First-principles data

Q: What does DFT-HSE06 give for IrPtGeSi (Pmn21, orthorhombic)?
A: The density of electronic states g(E) within roughly 0.2 eV on either side of the Fermi level is 0.105 states/eV per atom.

Task: estimate the DFT (LDA) result for VNi6Bi (P4/mmm) (-2% biaxial strain in the (001) plane) (remark: doubtful: the average over energy may be far from the value at the Fermi level itself, and can even change the other way).
Answer: density of electronic states g(E) within roughly 0.2 eV on either side of the Fermi level 0.793 states/eV per atom

Q: What does AM05 give for Y2N (R-3m, rhombohedral)?
A: The density of electronic states g(E) within roughly 0.2 eV on either side of the Fermi level is 1.045 states/eV per atom.

Task: estimate the r2SCAN+SOC result for γ′-tetracobalt nitride ((111) in-plane biaxial strain of +1.5%).
Answer: density of electronic states g(E) within roughly 0.2 eV on either side of the Fermi level 0.902 states/eV per atom, highest spin magnetic moment among all atomic sites 2.089 μ_B and magnitude of the largest atomic orbital magnetic moment 0.085 μ_B
As measured, Co4N (Pm-3m) has an ordered moment of 1.75 μB (film, for Co, 17 K, polarised neutron reflectivity at 0.5 T).

Task: estimate the DFT (LDA) result for B2 TiCo (Pm-3m).
Answer: density of electronic states g(E) within roughly 0.2 eV on either side of the Fermi level 1.327 states/eV per atom, mean carrier speed at the Fermi energy 3.258 10⁵ m/s and highest spin magnetic moment among all atomic sites 0.000 μ_B

Q: What does r2SCAN+SOC give for ordered Zr0.5Ti0.5AgSi2 (P4mm, tetragonal)?
A: The density of electronic states g(E) within roughly 0.2 eV on either side of the Fermi level is 0.384 states/eV per atom.

Q: What does DFT-r2SCAN give for Mg3Y3Zn2Al (P-62m)?
A: The density of electronic states g(E) within roughly 0.2 eV on either side of the Fermi level is 0.496 states/eV per atom.

Q: What does vdW-DF-C09 give for 1T-platinum ditelluride?
A: The density of electronic states g(E) within roughly 0.2 eV on either side of the Fermi level is 0.460 states/eV per atom.